First-principles data

ordered Ge0.25Si0.75 (R3m), (0001) plane strained biaxially by +2.4% / PBEsol (remark: without LO-TO splitting) / top optical phonon 473 cm-1; vs measured: Ge0.25Si0.75 (diamond-type random alloy, Fd-3m): highest zone-centre phonon 502 cm⁻¹ (film, 300 K, Raman scattering)
GeO4Ti (Cmmm) / LDA+U (remark: without LO-TO splitting) / top optical phonon 815 cm-1
ordered Hf0.5Ti0.5O (P-6) / SevenNet-l3i5 (machine-learned potential) (remark: without LO-TO splitting) / top optical phonon 590 cm-1
BaSrHf2O6 (Fm-3m) / SevenNet-0 (machine-learned potential) (remark: without LO-TO splitting) / top optical phonon 809 cm-1
ordered GeS0.25Se0.25Te0.5 (Pm) / PET-MAD-S 1.6 (machine-learned potential) (remark: without LO-TO splitting) / top optical phonon 250 cm-1
ScAlO3 (scandium aluminum oxide) (R3c) / MACE-MPA-0 (machine-learned potential) (remark: without LO-TO splitting) / top optical phonon 694 cm-1
NbP (I41md) / PET-OMAD-S+D3(BJ) (machine-learned potential) (remark: without LO-TO splitting) / top optical phonon 402 cm-1; vs measured: highest zone-centre phonon 389.2 cm⁻¹ (non-centrosymmetric body-centred tetragonal (NbAs type), single crystal, 300 K, polarized micro-Raman)
ordered CuGaS1.5Se0.5 (C2) / PET-MAD-S 1.6+D3(BJ) (machine-learned potential) (remark: without LO-TO splitting) / top optical phonon 346 cm-1